Q: What does HSE06@PBE give for BaSrF2Cl2 (space group R-3m)?
A: The calculated band-gap energy is 6.0 eV.

Q: What does DFT (PBEsol) give for SrAl2TiO6 (space group P4/mmm) (on the lattice of SrAl2ZrO6)?
A: The calculated band-gap energy is 0.4 eV.

Task: estimate the mBJ result for InVO4 (space group I41/a) (-0.75% uniaxial strain along [110]).
Answer: calculated band-gap energy 2.8 eV

Task: estimate the DFT (PBEsol) result for In2Ga3NAs4 (space group R3m).
Answer: calculated band-gap energy 0.0 eV

Task: estimate the PW91 result for Sn4CuAu3 (space group P-3m1) (-1% biaxial strain in the (0001) plane).
Answer: calculated band-gap energy 0.0 eV

Task: estimate the PBEsol0 result for CdHg2ZnS4 (space group Cm).
Answer: calculated band-gap energy 1.9 eV

Task: estimate the DFT-LDA result for InGa4As5 (space group R3m).
Answer: calculated band-gap energy 0.0 eV
As measured, Ga0.8In0.2As (alloy, F-43m) has a band gap of 1.13 eV (film, 300 K, direct; epitaxial single crystal on (100) GaAs, n = 1e17-1e18 cm-3, electroreflectance).

Task: estimate the DFT (PBE) result for ZrGeTe4 (space group Cmc21) (-3.6% uniaxial strain along [001]).
Answer: calculated band-gap energy 0.3 eV
Experimentally, ZrGeTe4 (Cmc21) has an optical gap of 0.5 eV (roughly, an indirect gap, at room temperature, from a Tauc plot, on bulk flakes).

Task: estimate the PBE0@PBE result for Hf3ZrO8 (space group Amm2) (+1.6% biaxial strain in the (100) plane).
Answer: calculated band-gap energy 7.1 eV

Q: What does PBE0 give for SnSiO4 (space group Pnc2)?
A: The calculated band-gap energy is 4.5 eV.

Q: What does HSE06@PBE give for CsKAgLaCl6 (space group F-43m)?
A: The calculated band-gap energy is 5.3 eV.

Task: estimate the HSE06 hybrid DFT result for TiSiC2 (space group P3m1) (+1.5% biaxial strain in the (0001) plane, other dimensions held).
Answer: calculated band-gap energy 1.8 eV

Q: What does DFT (PBE) give for MgCdS2 (space group P3m1) (on the lattice of MgCdSe2)?
A: The calculated band-gap energy is 1.5 eV.

Q: What does DFT (PBE) give for wilkmanite (Ni3Se4) (+4.5% biaxial strain in the (010) plane, other dimensions held)?
A: The calculated band-gap energy is 0.0 eV.
In the lab, unstrained Ni3Se4 (C2/m) shows a band gap of 0 eV (metallic, no gap).

Task: estimate the HSE06@PBE result for Cd3ZnS3Se (space group R3m).
Answer: calculated band-gap energy 2.1 eV

Q: What does GW (G₀W₀@PBE) give for GaAl3N4 (space group P3m1) (-0.8% uniaxial strain along [0001])?
A: The calculated band-gap energy is 5.1 eV.
Measurements on GaAl3N4 (alloy, P63mc) find a band gap of 5.2 eV (film, doped, 295 K, photoluminescence).